Simulation summary

Q: What does r²SCAN give for Ba2CuPdO4 [P-1]?
A: The largest atomic magnetic moment is 0.48 μB, the μ_0M is 0.00 T and the energy of the lowest non-ferromagnetic order relative to the ferromagnetic state is -78 meV per magnetic atom.

Q: What does r2SCAN+rVV10 give for V2SI2 [#107]?
A: The largest atomic magnetic moment is 2.22 μB and the μ_0M is 0.00 T.

Task: estimate the r²SCAN result for ScFe4As2 [#136].
Answer: largest atomic magnetic moment 2.76 μB, μ_0M 1.20 T, Fermi-level spin polarization magnitude 63 % and energy of the lowest non-ferromagnetic order relative to the ferromagnetic state 60.6 meV per magnetic atom

Q: What does r²SCAN give for KGdGeTe4 [#4] (remark: the magnetic order is undecided)?
A: The largest atomic magnetic moment is 7.05 μB, the μ_0M is 0.00 T and the energy of the lowest non-ferromagnetic order relative to the ferromagnetic state is 0.0 meV per magnetic atom.

Task: estimate the r2SCAN+rVV10 result for Cs2HgCoCl6 [#225].
Answer: largest atomic magnetic moment 2.56 μB and μ_0M 0.00 T

Task: estimate the GGA-PBE result for CaMnSi2O6 [#15].
Answer: largest atomic magnetic moment 4.12 μB, μ_0M 0.00 T and energy of the lowest non-ferromagnetic order relative to the ferromagnetic state -21 meV per magnetic atom

Q: What does r²SCAN give for BaYCuCoO5 [#99]?
A: The largest atomic magnetic moment is 2.57 μB, the μ_0M is 0.00 T and the energy of the lowest non-ferromagnetic order relative to the ferromagnetic state is -176 meV per magnetic atom.

Q: What does r2SCAN+rVV10 give for dirhenium decachloride [#20] (remark: the magnetic order is undecided)?
A: The largest atomic magnetic moment is 1.15 μB, the μ_0M is 0.16 T and the energy of the lowest non-ferromagnetic order relative to the ferromagnetic state is 1 meV per magnetic atom.

Q: What does r2SCAN+U+rVV10 give for LiGe2VO6 [#15]?
A: The largest atomic magnetic moment is 1.50 μB, the μ_0M is 0.00 T and the energy of the lowest non-ferromagnetic order relative to the ferromagnetic state is -29 meV per magnetic atom.
When LiGe2VO6 (monoclinic pyroxene, antiferromagnetic, P21/c) is measured, the ordered moment is 1.14 μB (powder, for V, neutron scattering).

Q: What does r²SCAN give for Na5Fe3Ru2O10 [C2/m] (remark: the magnetic order is undecided)?
A: The largest atomic magnetic moment is 3.89 μB, the μ_0M is 0.00 T, the Fermi-level spin polarization magnitude is 0.0 % and the energy of the lowest non-ferromagnetic order relative to the ferromagnetic state is -1 meV per magnetic atom.

Q: What does r²SCAN give for LaMnGa [P4/nmm]?
A: The largest atomic magnetic moment is 3.96 μB, the μ_0M is 0.00 T, the Fermi-level spin polarization magnitude is 0.0 % and the energy of the lowest non-ferromagnetic order relative to the ferromagnetic state is -87 meV per magnetic atom.

Q: What does GGA-PBE give for Ce3CuZn2Al3 [P-62m]?
A: The largest atomic magnetic moment is 0.62 μB, the μ_0M is 0.00 T, the Fermi-level spin polarization magnitude is 0.0 % and the energy of the lowest non-ferromagnetic order relative to the ferromagnetic state is -1 meV per magnetic atom.